Simulation summary

AuSO3 in P21/m; r²SCAN+D4 (remark: doubtful); hole mass (harmonic mean over directions) 1.701 m_e
Cr1 N3 Sr3 in P6₃/m, No. 176, at 10 GPa; DFT (PBE); lattice constant a 7.439 Å; lattice constant c 5.085 Å; density 4.864 g/cm³; mean distance to the nearest neighbour 2.087 Å; shortest distance from Sr to its first shell of neighbours 2.589 Å; longest distance from Sr to its first shell of neighbours 3.085 Å; vs experimental value: Cr1 N3 Sr3 (P63/m) at ambient pressure: a = 7.724, c = 5.249 Å (single crystal, single-crystal X-ray diffraction)
Al1 La3 O6 in Cm, No. 8; DFT (PBE) (remark: doubtful: it includes the strain energy of another functional's geometry); energy of formation -3.3 eV/atom
CdHgBr4 in P-4m2; PBE+D3; lowest optical phonon at the zone centre (negative if imaginary) 10.76 cm⁻¹
MgZnHf2O6 in Pmc21; DFT (PBE); hole mass (harmonic mean over directions) 1.099 m_e
Co1 Nb1 O4 in C2/m, No. 12; DFT (r2SCAN); net moment 0.0 μB/atom
FePt2Ni4 in R-3m; DFT-LDA; net moment 0.8 μB/atom
Na3Cl2Br in P-6m2, -1.5% biaxial strain in the (0001) plane; DFT (PBEsol); calculated band gap 3.8 eV